First-principles data

compound, space group, system, method, remark, calculated lowest direct bandgap [eV], measured
cubic NiSnTi, #216, in the HfNiSn lattice, DFT-PBEsol, -, 1.134, -
hexagonal InS, #194, -, HSE06@PBE, -, 1.523, "InS (orthorhombic, Pnnm): smallest direct gap = 2.58 eV (single crystal, 10 K, optical absorption)"
orthorhombic LiNOSi, #29, -, DFT-PBEsol, -, 5.508, -
hexagonal IIn₂P, #187, under 2 GPa pressure, revPBE, doubtful: the gap is so narrow that the bands may be crossed or inverted, 0.063, -
beta-BiI, #12, (100) plane strained biaxially by +0.5%, r2SCAN+D3(BJ), -, 0.906, "BiI (C2/m): band gap = 0.12 eV (at 316 K, by angle-resolved photoemission, on a single crystal)"
rhombohedral LiNaNbO₆Ta, #146, -, HSE06@PBE, -, 5.123, -
monoclinic PtS₂Se₂Sn, #10, -, GW (G0W0 from PBE), -, 1.088, -
corundum-type Mg4Ta2O9, P-3c1, +1.5% biaxial strain in the (11-20) plane, DFT-PBEsol, -, 4.294, -
monoclinic AsGaInP, #8, -, DFT-PBE, -, 0.173, -
orthorhombic Mg₃O₄Zn, #65, -, DFT-PBE, -, 3.013, -
tetragonal AsKMg, #129, -, GW (G0W0 from PBE), -, 1.662, -
cubic CaFeH₆Mg, #216, -, HSEsol, -, 3.925, -
zincblende GaN, -, (001) plane strained biaxially by +2.4%, DFT (LDA), -, 1.724, "unstrained GaN (cubic, F-43m): band gap = 3.3 eV"
Mg2AsI, R3m, +3% biaxial strain in the (0001) plane, DFT (LDA), -, 0.671, -
tetragonal GaInO₃, #140, under 2.5 GPa pressure, HSE06@PBE, -, 1.859, "GaInO3 (β-Ga2O3 type, C2/m) at ambient pressure: band gap = 3.3 eV (approximate)"
In2GaAlS6, P-6m2, -, PBEsol+D3(BJ), -, 0.380, -
orthorhombic MgO₃Zn₂, #36, -3% [010] uniaxial strain, PBE0@PBE, -, 4.039, "MgO3Zn2 (alloy, P63mc): band gap = 3.99 eV (film, optical transmission)"
tetragonal O₆Sr₂TiZr, #87, under 1.5 GPa pressure, DFT-PBEsol, -, 2.728, -
monoclinic O₅Ta₂, #11, -, PBE0+D3(BJ)-ATM, -, 5.498, "O5Ta2 (Amm2): band gap = 4.0 eV (powder, diffuse reflectance)"
monoclinic AlO₆Sr₂Ta, #12, +3% [010] uniaxial strain, HSEsol, -, 4.948, -
tetragonal Ba₂O₆SnZr, #123, "under a pressure of 8 GPa, starting symmetry P4/mmm", HSE06@PBE, -, 6.077, "BaZr0.5Sn0.5O3 (alloy, Pm-3m) at ambient pressure: band gap = 4.2 eV (UV-vis diffuse reflectance at room temperature)"
CaTiO2Se, Pmm2, -, DFT (LDA), -, 1.449, -
triclinic H₇Na₅O₁₈Se₄, #2, (010) plane strained biaxially by +1.2%, HSE06@PBE, -, 5.656, -
trigonal Mo₂S₅Se₃W₂, #156, -, PBE+D3(BJ), -, 0.892, -
chalcopyrite CdSiAs2, I-42d, -, HSE06@PBE, -, 1.336, "band gap = 1.55 eV (chalcopyrite, 298 K, direct)"
orthorhombic O₃SrZr, #63, -, DFT-HSE06, -, 5.165, -
monoclinic GaInSSe, #8, -, PBE+D3(BJ), -, 1.447, -
rhombohedral BiS₂Sb₃Te₄, #160, (001) plane strained biaxially by +2.4%, RPBE+D3(BJ), doubtful: the gap is so narrow that the bands may be crossed or inverted, 0.068, -
ScInN2, P3m1, on the lattice of ScGaN2, DFT-HSE06, -, 2.993, -
orthorhombic S₃SeTeZn₅, #44, -, DFT-r2SCAN, -, 1.684, -
trigonal HgS₆Zn₅, #156, in the Cd₅HgS₆ lattice, DFT-r2SCAN, -, 0.907, -
orthorhombic HfO₈Zr₃, #38, (001) plane strained biaxially by -1%, vdW-DF-cx, -, 4.293, -